According to DFT (LDA), ZrTi3O8 [C2/m] has a volume of 11 Å³ per atom. According to DFT (LDA), GaScYN3 [Imm2] has a mean electron effective mass of 0.33 electron masses. At the EAM (force field) level, Ni4Pd2Co3Fe3 [Cm] ([100] axis strained uniaxially by +1.2%) shows an energy relative to the unstrained cell of 0.701 meV/atom and a uniaxial stress, positive in tension of 1.646 GPa. According to Stillinger-Weber (force field), Zn5S3Se2 [R3m] (+4.5% shear strain between [0001] and [1-100]) has an energy relative to the unstrained cell of 4.345 meV/atom and a shear stress of 1.484 GPa. At the GW (G0W0@PBE) level, beta-H2CdO2 ((0001) biaxial strain, ε = +0.5%) shows a computed band gap of 3.5 eV. In the lab, H2CdO2 (P-3m1) shows a band gap of 4.45 eV (nanostructure, 40 nm, optical absorption). At the DFT-PBE level, AuSi4 [Ccce] (remark: doubtful: it includes the strain energy of another functional's geometry) shows a formation energy of 0.3 eV per atom. According to DFT (LDA), thiospinel Ni2CoS4 [Fd-3m] ((100) biaxial strain, ε = +1%) has a volume of 14 Å³ per atom. According to SCAN, monoclinic Na3YCl6 [P21/c] (remark: doubtful: it includes the strain energy of another functional's geometry) has a formation energy of -2.3 eV per atom. At the DFT-PBEsol level, ordered W0.75Mo0.25O3 [P4/mmm] shows a computed band gap of 0.2 eV. At the DFT-PBEsol level, SnGe6Si [Cm] (+3% biaxial strain in the (001) plane) shows a volume of 25 Å³ per atom. At the PET-OMat-S (machine-learned potential) level, Y2Re4GaGeC2 [Amm2] shows a lowest optical phonon at the zone centre (negative if imaginary) of 82.17 cm⁻¹. According to vdW-DF-cx, Cu2GaBS4 [I-4] has a hole mass (harmonic mean over directions) of 0.812 m_e. According to PBE+U, NiPtLiF6 [P42nm] has a lattice constant a of 4.678 Å and a lattice constant c of 9.803 Å. According to DFT-r2SCAN, GaScO3 [Cm] ((010) biaxial strain, ε = -2.4%) has a mean in-plane stress, positive in tension of -8.588 GPa. According to DFT-PBEsol, HfTiO4 [R-3m] (on the lattice of HfZrO4) has a computed smallest direct gap of 1.595 eV. At the DFT-HSE06 level, a sheet of InGaS2 shows a computed smallest direct gap of 3.197 eV.